Computed values

A (100)-oriented surface of triclinic cobalt metavanadate was studied in r2SCAN meta-GGA, where its surface energy γ equals 0.72 J m-2. Within HSE06 hybrid DFT, As2Cl4 (P-1) is found to have a calculated direct band gap of 3.57 eV. HfGe2 (hafnium digermanide) (Cmcm) was studied in r2SCAN meta-GGA, where its bulk modulus B equals 122 GPa. lithium titanium sulfide (Li4TiS4) (I-42m) was studied in a photovoltaic cell's simulation (drift-diffusion, with HSE06's gap and AMSET on r²SCAN's bands), where its PCE under a 405 nm laser equals 0.00 %. Ca2ZnN2 (I4/mmm) was studied in derived from r²SCAN and from AFQMC on cohesion (with the RPA's size correction), where its AFQMC cohesive energy density equals 0.2332 eV/Å³. calcio-olivine (C2S) was studied in diffusion Monte Carlo on cohesion (with LDA's fixed nodes, against r²SCAN+rVV10), where its change in cohesive energy on going from DFT to diffusion QMC equals -0.16 eV atom⁻¹. When HfTe5 (Cmcm) is measured, the band gap is 0.01 eV (single crystal, 15 K, ARPES). HfTe5 (Cmcm) was studied in optB86b-vdW, where its calculated band gap equals 0.00 eV. Within r²SCAN+U, As2Cu5O10 (P-1) is found to have a conduction band edge spin splitting of 0.00 eV.